Calculated properties

| compound | symmetry | system | functional | remark | result | experimental value |
|---|---|---|---|---|---|---|
| rhombohedral AuC₂O₆V | R3̄, rhombohedral | - | WC | - | DOS within ~0.2 eV of E_F 0.512 states/eV per atom; spin polarisation of the electronic states near the Fermi level 100 %; maximum atom-resolved spin moment 1.848 Bohr magnetons | - |
| monoclinic ordered Mg₀.₅Zn₀.₅O | Cm, monoclinic | - | SevenNet-l3i5 (machine-learned potential) | - | ΔH_f -2.0 eV atom⁻¹ | - |
| rhombohedral BiMnO₃ | R3m, rhombohedral | (112̄0) in-plane biaxial strain of -3%, no out-of-plane cell relaxation | PET-OMat-S (machine-learned potential) | - | total energy per atom referenced to zero strain 16.19 meV/atom; mean in-plane stress σ_∥ (positive = tensile) -7.000 GPa | - |
| B₂SiV₅ T2 phase | - | (001) biaxial strain, ε = -2% | PBEsol | - | volume per atom 11 Å^3/atom | unstrained B2SiV5 (I4/mcm): volume = 11.38 Å³/atom (diffraction) |
| orthorhombic ordered BiOCl₀.₇₅Br₀.₂₅ | Amm2, orthorhombic | (001) biaxial strain, ε = +1.5% | PBE+D3(BJ) | - | CBM effective mass 0.39 m0 | - |
| orthorhombic ordered W₀.₂₅Mo₀.₇₅S₁.₅Se₀.₅ | Pmm2, orthorhombic | - | PBE+D3(BJ) | - | volume per atom 18 Å^3/atom | - |
| rhombohedral Se₂SnSrTe | R3m, rhombohedral | - | vdW-DF-cx | - | calculated VBM–CBM gap 0.0 eV | - |
| 4H-CSi | - | +2% axial strain in the [112̄0] direction | HSE03 | - | calculated lowest direct band-gap energy E_dir 4.140 eV | unstrained CSi (3C, F-43m): smallest direct gap = 5.8 eV (X5v-X1c critical point transition, assigned with band calculation, reflectivity) |
| orthorhombic ordered NiGe₀.₅Si₀.₅ | Pmn2₁, orthorhombic | - | PET-OMat-S (machine-learned potential) | without LO-TO splitting | highest Γ-point phonon frequency 383 1/cm | - |
| orthorhombic ordered AlP₀.₇₅As₀.₂₅ | Amm2, orthorhombic | same cell size and shape as Ga₄P₃As | HSE06@PBE | - | calculated lowest direct band-gap energy E_dir 2.173 eV | - |
| hexagonal As₃Ca₅H | P6₃/mcm, hexagonal | (0001) biaxial strain, ε = -2% | PBEsol | - | CBM effective mass 0.78 m0 | - |
| D022 Al₃Ti | I4/mmm, tetragonal | - | LDA | - | lowest zone-center optical phonon frequency (negative if imaginary) 204.3 1/cm | - |
| ZnGeSe2 | R-3m | - | PBEsol | - | volume per atom 20 Å^3/atom | - |
| A15 GeNb₃ | - | (110) biaxial strain, ε = +1% | LDA | - | volume per atom 16 Å^3/atom | unstrained GeNb3 (Pm-3n): volume = 17.25 Å³/atom (diffraction) |
| monoclinic ordered NbAs₀.₂₅P₀.₇₅ | Cm, monoclinic | - | r2SCAN+rVV10 | doubtful | DOS within ~0.2 eV of E_F 0.140 states/eV per atom | - |
| orthorhombic O₃SrTi | Amm2, orthorhombic | +0.8% axial strain in the [100] direction | PBEsol | doubtful: the cell may not be fully relaxed | smallest first-neighbour distance of titanium 1.909 angstrom; maximum first-shell Ti–neighbour separation r_max 1.984 angstrom | - |